Calculated properties

1. YCo2Ge2 in I4/mmm, As substituting for Ge, 1 in 10: optB86b-vdW (remark: doubtful: the average over energy may be far from the value at the Fermi level itself, and can even change the other way) N(E) within ~0.4 eV of E_F 0.699 states/eV per atom
2. ferroelectric LiNbO3 in R3c, (11-20) surface, 5.1 Å film: GGA-PBE ionisation energy 6.3 eV
3. tetragonal zinc tin antimonide in No. 122, (110) slab, 6.8 Å thick film: HSE theoretical direct band gap 0.815 eV [expt.: bulk ZnSnSb2 (I-42d): band gap = 0.4 eV]
4. monoclinic Pb3Sn2Ge3Te2Se6 in No. 8: rVV10 heat of formation -0.3 eV per atom
5. hexagonal Ru6ThLaB4 in No. 191: r²SCAN+SOC N(E) within ~0.4 eV of E_F 0.647 states/eV per atom, mixing energy relative to ThRu3B2 and LaRu3B2 in the P6/mmm structure -0.068 meV atom⁻¹
6. orthorhombic TaTiSi4 in No. 38, Ge_{Si} (site 4 of 4), dopant: Ge, 12.5%: DFT-LDA N(E) within ~0.4 eV of E_F 0.449 states/eV per atom
7. trigonal PtSTe in No. 164, Cl_{Te}, 1 out of 8: rev-vdW-DF2 N(E) within ~0.4 eV of E_F 0.391 states/eV per atom
8. ilmenite-type magnesium metastannate in No. 148: DFT-LDA atomic volume 11 Å³/atom
9. rhombohedral ordered In0.5Ga0.5S in No. 160: GGA-PBEsol m_h* (harmonic average over directions) 0.328 m_e
10. rhombohedral Sn4As3 in No. 166, (10-11) slab, 3.5 Å thick film: GGA-PBEsol work function Φ 4.4 eV
11. rhombohedral BiSbSeTe2 in No. 160: GLLB-SC theoretical direct band gap 0.238 eV
12. WMoSe2Te2 in P3m1, Bi substituting for Te (site 3 of 4), 1 in 12: rev-vdW-DF2 substitution energy 1.5 eV